Crystal	Space group	System	Functional	Remark	Result	measured
hexagonal lanthanum oxysulphide	P-3m1	+2.4% uniaxial strain parallel to [0001]	PBEsol	-	volume 19.4 Å³ per atom	unstrained La2O2S (P-3m1): volume = 19.70 Å³/atom (diffraction)
Re1 Se4 W1	-	free-standing 2D crystal	PBE	-	density of states within about 0.2 eV of the Fermi level 0.368 states/eV per atom	-
orthorhombic Hf1 O9 Sn3 Zr2	Cmmm	-	PBE	doubtful: it includes the strain energy of another functional's geometry	formation energy -2.37 eV per atom	-
rhombohedral Cd7 S6 Se1	R3m	-1% (0001) biaxial strain	Stillinger-Weber (force field)	-	volume 24.8 Å³ per atom	-
trigonal C3 Hf1 Mo1 Ta1	P-3m1	at a pressure of 20 GPa	r2SCAN	-	lattice constant a 3.117 Å; lattice constant c 15.19 Å; density 12.76 g/cm³; mean distance to the nearest neighbour 2.183 Å; shortest distance from C to its first shell of neighbours 2.140 Å; longest distance from C to its first shell of neighbours 2.262 Å	-
cubic C1 Si7	P-43m	-	PBE	-	density 2.472 g/cm³; mean distance to the nearest neighbour 2.139 Å; lattice constant a 5.194 Å; mean distance from the C site to its 4 nearest neighbours 2.021 Å	-
trigonal Al1 As1 Ga2 Sb2	P3m1	-	SevenNet-l3i5 (machine-learned potential)	without LO-TO splitting	highest zone-center phonon 316 cm⁻¹	-
tetragonal Fe1 Ni6 Pt1	P4/mmm	-	LAK	-	density of states within about 0.2 eV of the Fermi level 0.875 states/eV per atom; spin polarisation near the Fermi level -66.05 %; largest spin moment on one atom 3.165 μB	-
orthorhombic ordered In₀.₂₅Ga₀.₇₅Sb	Amm2	-	PET-OMat-S (machine-learned potential)	-	volume 31.7 Å³ per atom	-
FeSi-type RuSi	P213	+2% biaxial strain in the (001) plane	PBEsol	-	density 8.153 g/cm³; mean distance to the nearest neighbour 2.389 Å; shortest distance from Si to its first shell of neighbours 2.389 Å; longest distance from Si to its first shell of neighbours 2.984 Å; strain normal to the (001) plane -1.981 %	unstrained RuSi (FeSi type, P213): density = 8.25 g/cm³
BaNaAgSnSe4	C2	-	PBEsol0	-	theoretical band gap 2.17 eV	-
triclinic Cd1 Nb1 O7 V1 Zn1	P1	-	PBE	-	lattice constant a 5.364 Å; lattice constant b 5.429 Å; lattice constant c 5.907 Å; density 4.493 g/cm³; mean distance to the nearest neighbour 1.831 Å; shortest distance from Nb to its first shell of neighbours 1.855 Å	-
orthorhombic Nb1 O9 Ru2 Sr3	Cmmm	under biaxial strain of +2% in the (001) plane, other dimensions fixed	MACE-MPA-0 (machine-learned potential)	-	energy relative to the unstrained cell 10.51 meV/atom; mean in-plane stress, positive in tension 6.144 GPa	-
trigonal ordered Ge₀.₂₅Si₀.₇₅	P3m1	-1% (10-10) biaxial strain	PET-OMat-S (machine-learned potential)	-	volume 20.8 Å³ per atom	-
mitrofanovite Pt₃Te₄	-	+0.8% (0001) biaxial strain	PBE+D3(BJ)	-	strain normal to the (0001) plane -0.963 %	-
BaTl2	P63/mmc	+1.5% biaxial strain in the (0001) plane	rSCAN	doubtful	density of states within about 0.2 eV of the Fermi level 0.144 states/eV per atom	-